Simulation summary

Sc3NbO (Pm-3m, No. 221) was studied in r2SCAN, where its largest atomic moment equals 0.60 μB, its magnetisation equals 0.14 T, its size of the spin polarisation at Fermi level equals 45 % and its lead of parallel spins over the best other order equals 25 meV per magnetic atom.
Within r2SCAN, CeRhCd (P-62m, No. 189) (remark: the magnetic order is undecided) is found to have a largest atomic moment of 0.90 μB, a magnetisation of 0.17 T and a size of the spin polarisation at Fermi level of 49 %.
wolframite NiWO4 was studied in r²SCAN+rVV10, where its largest atomic moment equals 1.63 μB, its magnetisation equals 0.00 T and its lead of parallel spins over the best other order equals -17 meV per magnetic atom. When NiWO4 (P2/c) is measured, the ordered moment is 2.25 μB (for Ni, by neutron diffraction, on a single crystal).
Within r²SCAN+rVV10, Ca3Cu2O5 (Immm, No. 71) is found to have a largest atomic moment of 0.48 μB, a magnetisation of 0.00 T and a lead of parallel spins over the best other order of -85 meV per magnetic atom.